DFT results

Crystal; Symmetry; System; Theory; Remark; Calculated minimum vertical band gap [eV]; expt.
In₂AlPAs₂; Imm2; applied [010]–[001] shear of +3%; HSE06@PBE; -; 1.235; -
H2O; P42nm; +1.2% uniaxial strain along [001]; HSE06; -; 7.640; unstrained H2O (ice, P63/mmc): optical gap 7.4 eV (ultraviolet absorption edge)
Y3BiO4Se2; Amm2; +0.5% biaxial strain in the (010) plane; PBE0@PBE; -; 3.719; -
orthorhombic-I ZrO2; Pbca; -; HSE06@PBE; -; 5.578; ZrO2 (monoclinic, P21/c): smallest direct gap 5.3 eV (electron energy loss spectroscopy)
LaYBr₃Cl₃; P-6; -; PBE; -; 3.384; -
ordered GaP₀.₅As₀.₅; P3m1; -; PBE+D3; -; 0.784; GaP0.5As0.5 (alloy, F-43m): smallest direct gap 2.04 eV (polycrystal, 1e+17 carriers per cm³, 300 K, electroreflectance)
β-P₄S₅; -; -; LDA; -; 2.112; -
6H-BaTiO₃; -; (0001) in-plane biaxial strain of -3%, no out-of-plane cell relaxation; PBEsol; -; 1.854; unstrained BaTiO3 (tetragonal, P4mm): smallest direct gap 3.13 eV (single crystal, 298 K, from k^2 extrapolation, optical absorption edge)
TaNbO₅; P2/m; -; GLLB-SC; -; 4.337; -
SnSi₂S₆; C2; -; mBJ; -; 2.269; -
PbTiCl3I3; -; sheet; HSEsol; -; 2.267; -
MgSiN₂; P3m1; -; HSE06; -; 2.737; MgSiN2 (Pna21): smallest direct gap 6.35 eV (film, optical transmittance)
hexagonal La2O3; P-3m1; -; LDA; -; 3.845; La2O3 (C-form, Ia-3): optical gap 5.6 eV (film, onset of strong absorption, UV absorption edge)
WSSe; R3m; -; r2SCAN+rVV10; -; 1.836; WSSe (alloy, P63/mmc): optical gap 1.77 eV (1 layer, micro-photoluminescence peak)
ordered In₀.₅Al₀.₅Sb; R3m; uniaxial [0001] strain of -3%; HSE06@PBE; -; 0.847; -
SnSiO4; Cmmm; +3% biaxial strain in the (001) plane; GW (G0W0@LDA); -; 3.726; -
NaCuSe; P4/nmm; uniaxial [110] strain of +2.4%; HSE06; -; 1.263; -
HfSe₂; -; isolated sheet; PBE; -; 1.487; -
ordered AlP₀.₅As₀.₅; P3m1; uniaxial [11-20] strain of +1.5%; LDA; -; 2.026; -
Ba₂Sb₂O₅; P2₁/c; biaxially strained by +1% in the (001) plane; r2SCAN; -; 2.043; -
Na₃CuI₄; R-3m; -; r2SCAN+D3(BJ)-ATM; -; 2.369; -
Sn₃SSe₅; P3m1; uniaxial [0001] strain of -1.5%; PBE; -; 0.777; unstrained Sn3SSe5 (alloy, P-3m1): optical gap 1.41 eV (300 K, piezoreflectance)
AlBAs₂; R3m; -; HSE06; -; 1.357; -
GaAl₅As₆; Pmm2; biaxially strained by -3% in the (001) plane; HSE06@PBE; -; 2.163; -
GaN; -; uniaxially strained by +2% along [1-100], zero transverse strain; PBE0@PBE; -; 3.670; unstrained GaN (P63mc): band gap 3.3 eV (298 K)
ordered Sn₀.₅Si₀.₅C; P-4m2; -; GW (G0W0@PBE); -; 2.691; -
α-alane (AlH₃); -; biaxially strained by -2.4% in the (0001) plane; r2SCAN; -; 3.295; unstrained AlH3 (R-3c): optical gap 3.72 eV (powder, UV-vis diffuse reflectance absorption edge)
AlBP₂; P3m1; -; r2SCAN; -; 1.593; -
ordered Hf₀.₅Zr₀.₅Se₂; P2₁/m; -; PBEsol; -; 0.670; -
TiZrO4; P-4m2; at 4 GPa; SCAN; -; 2.843; TiZrO4 (alloy, Pbcn) at ambient pressure: band gap 3.65 eV (diffuse reflectance at room temperature)
ScTeCl; -; isolated sheet; LDA; -; 2.083; -
elpasolite Cs2LiLaCl6; Fm-3m; at 3 GPa; HSE06@PBE; doubtful: the result may have an error that comes from the set-up or the analysis; 8.450; -